DFT results

We ran DFT (PBEsol) on Cd4 Cu2 O1 S5 (space group C2/m, no. 12) (at 5 GPa) and found that its density of states within about 0.4 eV of the Fermi level is 0.262 states/eV per atom.
When Cu3 Ni2 (space group Immm, no. 71) ((100)-plane biaxial strain: +2%) is calculated with MACE-MPA-0 (machine-learned potential), the volume is 11.8 Å³ per atom.
When IrSnSe4 (space group P2/m) is calculated with r2SCAN+D3(BJ), the density of states within about 0.2 eV of the Fermi level is 0.389 states/eV per atom.
When Ga1 Sb1 (space group Pa-3, no. 205) is calculated with r2SCAN meta-GGA, the density is 5.998 g/cm³, the mean distance to the nearest neighbour is 2.631 Å, the lattice constant a is 7.513 Å and the mean distance from the Sb site to its 4 nearest neighbours is 2.689 Å. Experiment gives Ga1 Sb1 (F-43m) a density of 5.619 g/cm³ (single crystal, 293 K).
We ran r2SCAN meta-GGA on TaOsAgO6 (space group P312) (+2% biaxial strain in the (0001) plane) and found that its lattice constant a is 5.333 Å, its lattice constant c is 4.703 Å, its density is 8.244 g/cm³, its mean distance to the nearest neighbour is 2.009 Å, its shortest distance from Ag to its first shell of neighbours is 2.388 Å and its longest distance from Ag to its first shell of neighbours is 2.388 Å.
When HfMo3C2N2 (space group R-3m) is calculated with DFT (PBEsol), the volume is 10.5 Å³ per atom.
When TiMo3 (space group R-3m) (+3% biaxial strain in the (11-20) plane) is calculated with r2SCAN meta-GGA, the computed band gap is 0.00 eV.
We ran HSE06 hybrid DFT on Cu2 S4 Sn1 Zn1 (space group I-4, no. 82) and found that its volume is 20.2 Å³ per atom. Experiment gives it a volume of 20.02 Å³/atom (293 K, diffraction).
When C2 F3 N1 (space group Cmc21, no. 36) (at 3 GPa) is calculated with HSE06+D3 (remark: doubtful), the hole mass (harmonic mean over directions) is 5.427 m_e.
We ran r2SCAN meta-GGA on Al2 Ti5 W1 (space group P-4m2, no. 115) and found that its net magnetic moment is 0.27 μB per atom.
When TaSi3C4 (space group Amm2) is calculated with GFN1-xTB (tight binding), the volume is 11.9 Å³ per atom.
We ran PET-OMat-S+D3(BJ) (machine-learned potential) on S (space group P21/c, no. 14) and found that its volume is 23.2 Å³ per atom. When S (P21/c) is measured, the volume is 24.30 Å³/atom (diffraction).